Simulation summary

AgHg2Au3S4 [P-1] by r2SCAN+rVV10 => formation energy from the elements -0.15 eV per atom
AcSb2O4I [Amm2] by r2SCAN+rVV10 => magnetization M 0.00 μB/atom
Mg2ScTaN4 [I-4m2] by DFT (r2SCAN) => calculated direct band gap 0.31 eV
hollandite TiO2 [I4/m] by r2SCAN+rVV10 => calculated electronic band gap 3.03 eV [observed: TiO2 (I41/amd): optical gap 3.2 eV (the edge, not the first allowed direct transition, at room temperature, by optical absorption)]
Na2TeO3 [Cc] by DFT (r2SCAN) => calculated direct band gap 3.54 eV
NaRuHgAs [P4/nmm] by DFT (PBEsol) => magnetization M 0.00 μB/atom
CaSnP2 [P3m1] by DFT (r2SCAN) => magnetization M 0.00 μB/atom
BaCuGe [P-6m2] by linear response in PBEsol => total EPC strength 0.60
ZnIBr [P2221] by DFT (r2SCAN) => electronic dielectric permittivity εel (r2SCAN meta-GGA) 3.83
BS [P-3m1] by r2SCAN+rVV10 => formation energy from the elements -0.48 eV per atom
defect chalcopyrite CdIn2Te4 [I-4] by r2SCAN+rVV10 => mass per unit volume 5.73 g/cc, energy relative to competing phases -18 meV per atom, cohesive energy (E_coh) 2.85 eV per atom [observed: density 5.9 g/cm³ (defect chalcopyrite)]
GdNi4B4 [P42/n] by DFT (r2SCAN) => incompressibility 202 GPa
AuZn4Ga4 [I4/mmm] by r2SCAN, from the optical spectrum => intraband plasma frequency 9.44 eV
ReCoP2 [P63/mmc] by DFT (r2SCAN) => magnetization M 0.00 μB/atom
Cs2PbO3 [Cmcm] by DFT (r2SCAN) => magnetization M 0.00 μB/atom
PbSnTe4 [P3m1] by r2SCAN+rVV10 => planar-surface αs 23 %, Q_LSP (−ε′/ε″) at 300 nm 1.37, intermediate principal plasma energy normalized to the largest 1
Th3ScPb3Bi [R3m] by DFT (PBEsol) => logarithmic average phonon frequency ω_log 9.8 meV, electron–phonon coupling constant times mean square phonon energy 21 meV²
Na3AlP2 [Ibam] by r2SCAN+rVV10 => largest stress-optical coefficient 18.73 per TPa, highest AO figure of merit for longitudinal acoustic waves 5.38 10⁻¹⁵ s³/kg, highest value of the Brillouin figure n⁷p²/(ρv) 159 10⁻⁹ m² s/kg
CsK2Ag3As2 [R-3m], temperature: 600, bands: hse06, doping: 20 by Boltzmann transport at a constant relaxation time (r2SCAN's bands fitted to HSE06's, with spin-orbit coupling) => Seebeck coefficient at 600 K and a hole concentration of 10²⁰ cm⁻³ in the constant relaxation time approximation 229 μV/K, p-type conductivity mass at 600 K and a doping level of 10²⁰ cm⁻³ 0.87 mₑ, p-type Nv*K* at 600 K and a carrier density of 10²⁰ cm⁻³ 1.9, (S²σ)_max for hole doping (CRTA, τ = 10 fs, T = 600 K) 37.1 μW/(cm K²), doping-optimized p-type power factor along the most favorable axis at 600 K for a 10 fs scattering time 63.3 μW/(cm K²), thermoelectric power factor (PF) anisotropy ratio, best/worst axis, with hole doping optimised for the best axis (T = 600 K) 2.4
BaCdSi [P63/mmc] by DFT (r2SCAN) => magnetization M 0.00 μB/atom
Cs2SbO2(AsO4) [P21/m], temperature: 300 by Boltzmann equation in PET-OMAD, on a structure that the potential relaxed and DFT didn't => Tr(κL)/3 at 300 K (BTE, ML interatomic potential) 0.90 W/m-K, BTE-calculated κ_latt in the direction of easiest heat flow at 300 K (ML interatomic potential) 1.86 W/m-K, Boltzmann-transport lattice thermal conductivity κl along the poorest-conducting direction at 300 K from a machine-learned force field 0.30 W/m-K, ratio of largest to smallest principal lattice thermal conductivity at 300 K from the phonon Boltzmann equation with a machine-learnt potential 6.31, average isotopically pure lattice thermal conductivity at 300 K (BTE, machine-learning potential) 0.91 W/m-K, average fractional linewidth Γ/ω at T = 300 K from the phonon BTE with an ML potential 6.7 %
TlBaLaF6 [I4mm] by DFT (PBEsol) => calculated electronic band gap 4.35 eV
Li2MgSiS4 [Pnma] by DFT (r2SCAN) => V/N 19.9 Å^3/atom
B1 MgS by PBEsol, fully quasi-harmonic => average linear CTE at 300 K from full quasi-harmonic PBEsol calculations 17.2 10⁻⁶/K [observed: linear thermal expansion coefficient 14.6 10⁻⁶/K (cubic)]